Computed values

revTPSS predicts that B2 ScAg (Pm-3m) has a volume of 19.6 Å³/atom. Experiment gives ScAg (Pm-3m) a volume of 19.86 Å³/atom (diffraction).

r2SCANh predicts that monoclinic K3Cr2P3S12 (P21/c, #14) has a calculated least direct gap of 2.98 eV.

DD-RSH-CAM with spin-orbit coupling gives FeSi-type OsSi (P213) (on the r2SCAN structure) a calculated band gap of 0.52 eV. When it is measured, the band gap is 0.34 eV (direct).

PBE gives orthorhombic barium sulphate (BaSO4) (Pnma, #62) a calculated least direct gap of 6.08 eV.

optB88-vdW gives monoclinic Mg7Si4O14(OH)2 (C2, #5) a volume of 9.5 Å³/atom. As measured, Mg7Si4O14(OH)2 (Pmma) has a volume of 9.28 Å³/atom (diffraction).

r2SCAN+D4 predicts that NiAs-type nickel sulphide has a calculated band gap of 0.64 eV. As measured, it has a band gap of 0.15 eV (hexagonal NiAs-type, low-temperature phase, single crystal, optical reflectivity).

HSE06 predicts that CaCuP2O7 (P21/c) has a calculated band gap of 4.26 eV.

B3LYP gives orthorhombic dicalcium germanide a calculated least direct gap of 1.35 eV.

revTPSS predicts that delafossite CuInO2 (R-3m) has a calculated band gap of 0.33 eV.

revPBE+D3 gives eulytite (bismuth orthosilicate) a calculated least direct gap of 4.12 eV. When it is measured, the optical gap is 4.35 eV (single crystal, transmission cut-off wavelength).

PBE gives cubic potassium metaniobate (KNbO3) (Pm-3m, #221) a volume of 13.1 Å³/atom. When KNbO3 (P4mm) is measured, the volume is 12.98 Å³/atom (diffraction).

B3LYP predicts that calcium ferrite-type strontium indium oxide (r²SCAN-relaxed geometry) has a calculated least direct gap of 3.85 eV. When SrIn2O4 (Pnma) is measured, the band gap is 3.67 eV (orthorhombic, powder, diffuse reflectance).

BLYP gives monoclinic WO2 (P21/c) a lattice constant a of 5.669 Å, a lattice constant b of 4.974 Å, a lattice constant c of 5.761 Å and a cell angle β of 120.53 degrees. When WO2 (P21/c) is measured, a = 4.86, c = 2.77 Å (distorted rutile, rutile-type tetragonal cell of distorted structure, on the paper's own axes).

LDA gives cubic potassium metatantalate (KTaO3) (Pm-3m, #221) an isotropic shear modulus of 135 GPa, an isotropic Young's modulus of 335 GPa, an isotropic Poisson's ratio of 0.244, an elastic constant C11 of 490 GPa, an elastic constant C12 of 82.0 GPa and an elastic constant C13 of 82.0 GPa. In the lab, KTaO3 (Pm-3m) shows a shear modulus of 124 GPa, a Young's modulus of 316 GPa, a Poisson's ratio of 0.27, a C11 of 434.4 GPa (cubic perovskite, single crystal, Brillouin scattering) and a C12 of 103 GPa (cubic, single crystal, 298 K).

LDA predicts that germanium-I has a TO phonon at Γ of 291 cm⁻¹ and a LO phonon at Γ of 291 cm⁻¹. Experiment gives it a zone-centre TO phonon of 300 cm⁻¹ (diamond, degenerate with LO) and a zone-centre LO phonon of 38 meV (n-type and p-type, same value, electron tunneling spectroscopy).

SCAN predicts that Cr3Si (Pm-3n) has a formation energy of -0.14 eV/atom. As measured, it has a formation enthalpy of -140 kJ/mol, or -0.36 eV/atom (298 K).

LDA predicts that B1 cadmium monoxide has a volume of 12.4 Å³/atom. In the lab, it shows a volume of 12.95 Å³/atom (diffraction).

HSE06 predicts that hexagonal yttrium disilicide (YSi2) (P6/mmm, #191) has a lattice constant a of 4.047 Å and a lattice constant c of 4.002 Å. Experimentally, it has a = 3.83, c = 4.14 Å (diffraction).

r2SCAN+rVV10 gives orthorhombic MgTe2O5 (Pbcn, #60) a formation energy of -1.66 eV/atom.

rVV10 gives double perovskite barium zinc tungstate a formation energy of -2.67 eV/atom.

r²SCAN gives franklinite (zinc iron oxide) a spin moment of Fe of 3.90 μB and a spin moment of O of 0.10 μB. Experimentally, ZnFe2O4 (Fd-3m) has an ordered moment of 3 μB (single crystal, for Fe, 6 K, single-crystal neutron diffraction).

PBE0 predicts that M-type hexaferrite SrM has a lattice constant a of 5.879 Å and a lattice constant c of 23.023 Å. Experimentally, SrFe12O19 (P63/mmc) has a = 5.88, c = 23.22 Å (combustion-synthesised fine powder, ODH fuel, X-ray diffraction).

r2SCAN+D3 predicts that Mo2BC (Cmcm) has an isotropic shear modulus of 202 GPa, an isotropic Young's modulus of 507 GPa, an isotropic Poisson's ratio of 0.253, an elastic constant C11 of 573 GPa, an elastic constant C12 of 216 GPa and an elastic constant C13 of 227 GPa. In experiments on Mo2BC (Cmcm), the Young's modulus is 460 GPa (orthorhombic).

revPBE predicts that scheelite-type lead tungsten oxide (I41/a, #88) has a calculated least direct gap of 3.62 eV. As measured, it has a band gap of 3.9 eV (scheelite).